DFT results

formula & symmetry & measured & theory & volume per atom [Å³ per atom] \\
\hline
MgSO3·5H2O & Cm, no. 8 & - & r2SCAN+rVV10 & 10.0 \\
La2AlCrO6 & Fm-3m, no. 225 & - & r2SCAN & 11.2 \\
Cu3Mo2O8(OH)2 & P-1 & volume = 12.19 Å³/atom (296 K, diffraction) & r2SCAN & 12.2 \\
indium(I) chloride & R3, no. 146 & InCl (P213): volume = 29.56 Å³/atom (diffraction) & r2SCAN+rVV10 & 28.2 \\